Calculated properties

When trigonal MoVSSe3 (P3m1, no. 156) ((0001)-plane biaxial strain: +2%) is calculated with r2SCAN+rVV10, the magnetic moment per atom is 0.17 μ_B/atom. When orthorhombic MnNiF4 (Cmmm, no. 65) (uniaxial [100] strain of -2.4%, laterally clamped) is calculated with PBEsol, the magnetic moment per atom is 0.50 μ_B/atom. We ran LDA on orthorhombic AgCuMn2P2 (Pmm2, no. 25) and found that its magnetic moment per atom is 0.00 μ_B/atom. When trigonal SrMn2P2 (P-3m1, no. 164) is calculated with WC, the magnetic moment per atom is 0.70 μ_B/atom. When orthorhombic VCl2I2 (Cmmm, no. 65) (in the TaCl2I2 lattice) is calculated with r2SCAN+D3(BJ), the magnetic moment per atom is 0.20 μ_B/atom. When rhombohedral Cr2AlNbSe6 (R3, no. 146) is calculated with LAK, the magnetic moment per atom is 0.40 μ_B/atom. When cubic VGe3 (Pm-3n, no. 223) is calculated with SCAN, the magnetic moment per atom is 0.50 μ_B/atom. When YVO3 (Imma) is calculated with PBE, the magnetic moment per atom is 0.40 μ_B/atom. We ran PBE on orthorhombic Ba2SrNiP3 (Cmce, no. 64) and found that its magnetic moment per atom is 0.00 μ_B/atom. When Rb2MnF4 (I4/mmm) (-0.75% biaxial strain in the (001) plane) is calculated with PBEsol, the magnetic moment per atom is 0.00 μ_B/atom. We ran PBE on Mn4Ga5Sn (P4/m) and found that its magnetic moment per atom is 0.00 μ_B/atom. We ran PBEsol on tetragonal Fe6PtCo (P4/mmm, no. 123) and found that its magnetic moment per atom is 2.25 μ_B/atom. We ran RPBE on monoclinic Co3NiCu2 (Cm, no. 8) (uniaxial strain ∥ [010]: -1%) and found that its magnetic moment per atom is 0.94 μ_B/atom. We ran LDA (VWN) on hexagonal NiPtAu2 (P-6m2, no. 187) (in the PdPtAu2 lattice) and found that its magnetic moment per atom is 0.10 μ_B/atom. When hexagonal VCrRh2B2 (P-62m, no. 189) is calculated with PBE, the magnetic moment per atom is 0.00 μ_B/atom. We ran LDA on rhombohedral Bi2FeAlO6 (R3, no. 146) (uniaxial strain ∥ [0001]: +2.25%) (remark: not the ground state) and found that its magnetic moment per atom is 0.50 μ_B/atom. When trigonal Ag2Co7Sn3 (P3m1, no. 156) is calculated with WC, the magnetic moment per atom is 0.70 μ_B/atom. We ran PBEsol on Cu2SeSO8 (Amm2) and found that its magnetic moment per atom is 0.17 μ_B/atom. When trigonal ZrMo2ReS8 (P3m1, no. 156) is calculated with PBE+D3(BJ), the magnetic moment per atom is 0.04 μ_B/atom. We ran SCAN on L10 FePt (P4/mmm) and found that its magnetic moment per atom is 1.78 μ_B/atom. In experiments on FePt (P4/mmm), the net moment is 1.7 μB/atom. We ran SCAN on tetragonal MnFe2Pd3 (P4/mmm, no. 123) and found that its magnetic moment per atom is 1.92 μ_B/atom. We ran WC on orthorhombic Fe3CoPt3Ni5 (Pmmm, no. 47) and found that its magnetic moment per atom is 1.24 μ_B/atom. When orthorhombic Hf2WTiO8 (Cmm2, no. 35) (uniaxial strain ∥ [001]: -3.6%) is calculated with optB88-vdW, the magnetic moment per atom is 0.14 μ_B/atom. We ran HSE06 on a sheet of CdCuBr4 and found that its magnetic moment per atom is 0.17 μ_B/atom. We ran LDA on hexagonal La2MoN2O2 (P-6m2, no. 187) (pressure: 20 GPa) (remark: doubtful) and found that its magnetic moment per atom is 0.00 μ_B/atom. We ran RPBE on rhombohedral FeIr3Sn4 (R3, no. 146) (under biaxial strain of +2.4% in the (0001) plane, other dimensions fixed) (remark: not the ground state) and found that its magnetic moment per atom is 0.22 μ_B/atom. We ran PBEsol on hexagonal AgCu2Co (P-6m2, no. 187) (in the AgCu2Al lattice) and found that its magnetic moment per atom is 0.42 μ_B/atom. We ran LDA on cubic Fe3AlGe (Pm-3m, no. 221) and found that its magnetic moment per atom is 1.07 μ_B/atom. We ran HSEsol on VS2 (P-3m1) (on the lattice of SnS2) and found that its magnetic moment per atom is 0.33 μ_B/atom. When InCrO3 (R3c) is calculated with PBE, the magnetic moment per atom is 0.60 μ_B/atom. When monoclinic Pb2FeB2O6 (P21/c, no. 14) is calculated with r2SCAN, the magnetic moment per atom is 0.36 μ_B/atom. We ran vdW-DF on Pd3PtGe2V2 (Pm) and found that its magnetic moment per atom is 0.33 μ_B/atom.